| Formula | Symmetry | System | Theory | Remark | Highest phonon wavenumber at q = 0 (without LO–TO splitting) [cm^-1] | observed |
|---|---|---|---|---|---|---|
| PdNa2I6 | Fm-3m | - | WC | without LO-TO splitting | 210 | - |
| Ba2ZrTiO6 | P4mm | +3% biaxial strain in the (001) plane | GGA-PBEsol | without LO-TO splitting | 665 | - |
| Pt2ThSi2 | I4/mmm | - | r2SCAN meta-GGA | without LO-TO splitting | 413 | - |
| wurtzite SiGe | P63mc | +2.4% biaxial strain in the (0001) plane | GGA-PBEsol | without LO-TO splitting | 393 | Si0.5Ge0.5 (diamond-type random alloy, Fd-3m): highest zone-centre phonon = 490 cm⁻¹ (film, 300 K, Raman scattering) |
| SnTaTe4 | - | 2D sheet, +1% biaxial strain in its plane | PET-OMAD-S (machine-learned potential) | without LO-TO splitting | 179 | - |
| AgLi7O4 | P-43m | - | GGA-PBE | without LO-TO splitting | 612 | - |
| CdRbF3 | Pm-3m | - | GGA-PBE | without LO-TO splitting | 382 | - |
| In6P2As3Sb | P3m1 | - | PET-OMAD-S (machine-learned potential) | without LO-TO splitting | 194 | - |
| InGa3Al2N6 | P-4m2 | -1.5% biaxial strain in the (110) plane | GGA-PBE | without LO-TO splitting | 756 | - |
| AlSc3N4 | I4/mmm | +0.5% biaxial strain in the (001) plane | GGA-PBEsol | without LO-TO splitting | 605 | - |
| wurtzite InSb | P63mc | +2.4% uniaxial strain along [11-20] | PET-OMat-S (machine-learned potential) | without LO-TO splitting | 162 | unstrained InSb (zincblende, F-43m): highest zone-centre phonon = 179.6 cm⁻¹ (300 K, polarized micro-Raman) |
| VInO4 | I41/amd | on the lattice of LuVO4 | PET-OMAD-S (machine-learned potential) | without LO-TO splitting | 846 | unstrained VInO4 (Cmcm): highest zone-centre phonon = 918 cm⁻¹ (Raman) |
| Al4TeSeS2 | P3m1 | - | DFT-LDA | without LO-TO splitting | 469 | - |
| ScGe2TaO6 | Fm-3m | - | SevenNet-l3i5 (machine-learned potential) | without LO-TO splitting | 894 | - |
| In6P5As | C222 | -0.8% biaxial strain in the (001) plane | r2SCAN meta-GGA | without LO-TO splitting | 335 | - |
| Ga2YN3 | P-3m1 | - | GGA-PBE | without LO-TO splitting | 598 | - |
| Ge3Hf3N8 | R3 | - | PET-OMAD-S (machine-learned potential) | without LO-TO splitting | 825 | - |
| trigonal Te | P3121 | -3% biaxial strain in the (0001) plane | PET-OMat-S+D3(BJ) (machine-learned potential) | without LO-TO splitting | 134 | unstrained Te (P3221): highest zone-centre phonon = 141 cm⁻¹ (Raman at room temperature) |
| W2Se3O | - | 2D sheet | PET-OMAD-S (machine-learned potential) | without LO-TO splitting | 539 | - |
| AlInSb2 | P-4m2 | -1% uniaxial strain along [100] | GGA-PBEsol | without LO-TO splitting | 310 | - |
| AgCd | Pm-3m | - | GGA-PBEsol | without LO-TO splitting | 157 | - |
| NiAs-type MnSe | - | +3% biaxial strain in the (0001) plane | PBE+U | without LO-TO splitting | 215 | - |
| NbZrSr2O6 | P4/mmm | - | SevenNet-0 (machine-learned potential) | without LO-TO splitting | 670 | - |
| SnSi3 | P-4m2 | - | GFN1-xTB (tight binding) | without LO-TO splitting | 455 | - |
| Sc2YN3 | Cmcm | - | r2SCAN meta-GGA | without LO-TO splitting | 595 | - |
| MoWTe4 | Pmmn | +1.5% uniaxial strain along [001], other dimensions held | rVV10 | without LO-TO splitting | 263 | - |
| alpha-Ti | P63/mmc | - | GGA-PBEsol | without LO-TO splitting | 193 | - |
| CuPt-ordered Ga2PAs | R3m | - | MACE-MPA-0 (machine-learned potential) | without LO-TO splitting | 335 | - |
| Ca2InSb | Amm2 | - | PET-OMAD-S (machine-learned potential) | without LO-TO splitting | 174 | - |
| GaInCdS4 | P222 | - | GGA-PBEsol | without LO-TO splitting | 334 | - |
| Na2Nb4O11 | C2/m | - | GGA-PBEsol | without LO-TO splitting | 942 | - |
| CdSnSTe | R3m | on the lattice of PbCdSTe | PET-OMat-S (machine-learned potential) | without LO-TO splitting | 163 | - |